HSE12s gives zinc-blende InSb [F-43m] a calculated band-gap energy of 0.35 eV. In experiments on InSb (F-43m), the band gap is 0.16 eV.
PBE0 gives Zn3CdO4 [P-4m2] (-2.25% biaxial strain in the (001) plane) a calculated band-gap energy of 2.45 eV. Experimentally, Zn3CdO4 (alloy, P63mc) has a band gap of 2.46 eV (film, near-band-edge luminescence).